{"compound": "monoclinic Rb5Sb4", "space_group": "No. 12", "method": "r²SCAN+rVV10", "volume [Å^3/atom]": 43.1}
{"compound": "tetragonal CPb2Sc4", "space_group": "No. 139", "method": "DFT-r2SCAN", "ΔE_f [eV atom⁻¹]": -0.76}
{"compound": "hexagonal HRe3", "space_group": "No. 182", "method": "DFT-r2SCAN", "bulk resistivity at room temperature [μΩ-cm]": 20.2}
{"compound": "NiGeSi2", "space_group": "P-3m1", "method": "r²SCAN+rVV10", "volume [Å^3/atom]": 15.3}
{"compound": "monoclinic BaCl6Zn2", "space_group": "No. 3", "method": "r²SCAN+rVV10", "maximum electromechanical coupling coefficient k_t² [%]": 0.7, "maximum longitudinal piezoelectric coefficient d_33 [pC/N]": 4.7, "e_33,max [C/m²]": 0.12, "maximum piezoelectric voltage constant g_33 [mV m/N]": 89.6, "hydrostatic charge constant (d_h) [pC/N]": 0.5, "maximum shear-mode piezoelectric charge coefficient [pC/N]": 9.5}
{"compound": "orthorhombic CF4O3Sc2", "space_group": "No. 38", "method": "DFT-HSE06", "net spin moment [μB per atom]": 0.00}
{"compound": "rhombohedral BiCsNa2", "space_group": "No. 166", "method": "DFT-PBE", "net spin moment [μB per atom]": 0.00}
{"compound": "rhombohedral CsCu2Si", "space_group": "No. 166", "method": "DFT-r2SCAN", "calculated density [g/cc]": 4.92, "formation energy with respect to competing phases [meV per atom]": 37, "cohesive energy [eV atom⁻¹]": 3.34, "total DOS at the Fermi energy [per eV per atom]": 0.39}
{"compound": "orthorhombic PTcTi", "space_group": "No. 62", "method": "DFT-PBE", "net spin moment [μB per atom]": 0.00}
{"compound": "trigonal O3SnTi", "space_group": "No. 162", "system": "start: r²SCAN", "method": "GW (G0W0 from r²SCAN)", "theoretical band-gap energy [eV]": 4.04, "experimental value": "O3SnTi (R-3): band gap = 1.82 eV (powder, diffuse reflectance)"}
{"compound": "SO3ClF", "space_group": "P21", "method": "r²SCAN+D4", "net spin moment [μB per atom]": 0.00}
{"compound": "orthorhombic CaCl4LiNa", "space_group": "No. 74", "system": "temperature: 300", "method": "Boltzmann equation in PET-MAD, on a structure that the potential relaxed and DFT didn't", "average lattice thermal conductivity at 300 K from the Boltzmann transport equation with a machine-learned potential [W/(m·K)]": 2.32, "lattice thermal conductivity (LTC) along the highest-LTC direction, MLFF-based BTE, 300 K [W/(m·K)]": 2.81, "lowest directional lattice thermal conductivity at 300 K from the Boltzmann transport equation with a machine-learning interatomic potential [W/(m·K)]": 2.02, "anisotropy factor κ_lat(max)/κ_lat(min) at T = 300 K from the BTE with MLIP force constants": 1.39, "average isotopically pure lattice thermal conductivity at 300 K (BTE, machine-learning potential) [W/(m·K)]": 2.35, "phonon ⟨Γ/ω⟩ at 300 K (MLIP, BTE) [%]": 3.4}
{"compound": "monoclinic Ca3PdS4", "space_group": "No. 12", "method": "r²SCAN+rVV10", "theoretical band-gap energy [eV]": 1.29}
{"compound": "hexagonal ordered Bi2Te2.5S0.5", "space_group": "No. 187", "method": "HSE06 with spin-orbit coupling", "conduction-band-edge spin splitting calculated with HSE06 [meV]": 14, "E_g (HSE06+SOC) [eV]": 0.42, "spin splitting at the top of the valence band with the HSE06 hybrid functional [meV]": 22, "CBM Rashba splitting coefficient calculated with HSE06 [eV Å]": 0.00, "difference between the minimum direct gap and the fundamental gap (HSE06+SOC) [eV]": 0.01, "valley splitting Δ_v of the valence band edge at the HSE06 level [meV]": 0.000}
{"compound": "GaSeBr", "space_group": "Pnma", "method": "r²SCAN+rVV10", "net spin moment [μB per atom]": 0.00}
{"compound": "orthorhombic In2KNa4", "space_group": "No. 59", "method": "r²SCAN+rVV10", "solar absorptance of a flat surface [%]": 40, "plasmonic FOM (−Re ε/Im ε) at 633 nm": 0.38, "reflectivity at 633 nm [%]": 57, "light transmittance τ_v of a layer of thickness 10 nm under daylight illumination [%]": 37, "ΔR between polarizations at 633 nm [points]": 20, "second-largest principal plasma energy ħω_p as a fraction of the largest": 0.81}